Computed values

Na4SrSeI4 (I-4, No. 82) by r2SCAN meta-GGA → magnetic moment 0.0 μB/atom
ZrWIr4 (P4/mmm, No. 123) by r2SCAN meta-GGA → calculated bandgap energy 0.0 eV
CsPaSe3 (R-3m) by r2SCAN+rVV10 → enthalpy of formation -1.6 eV atom⁻¹
LaNbO4 (lanthanum niobate) (I4_1/a, No. 88) by HSE06 hybrid DFT → mean atomic volume 14 Å³/atom; vs expt.: LaNbO4 (C2/c): volume = 13.85 Å³/atom (diffraction)
LiFeO2 (lithium iron(III) oxide) (Pna2_1, No. 33) by r2SCAN meta-GGA → magnetic moment 0.0 μB/atom
KInTe2 (I4/mcm, No. 140) by r2SCAN meta-GGA → mean atomic volume 35 Å³/atom; vs expt.: volume = 33.53 Å³/atom (diffraction)
Au4SeS (P-43m) by r2SCAN+D4 → theoretical density 9.55 g/cm3, energy above the lowest-energy combination of other phases 65 meV atom⁻¹
K2PtAt6 (P4/mnc, No. 128), compare: unasked by DFT (PBEsol) → PBEsol equilibrium volume 38.67 Å³/atom, PBEsol formation energy -0.608 eV atom⁻¹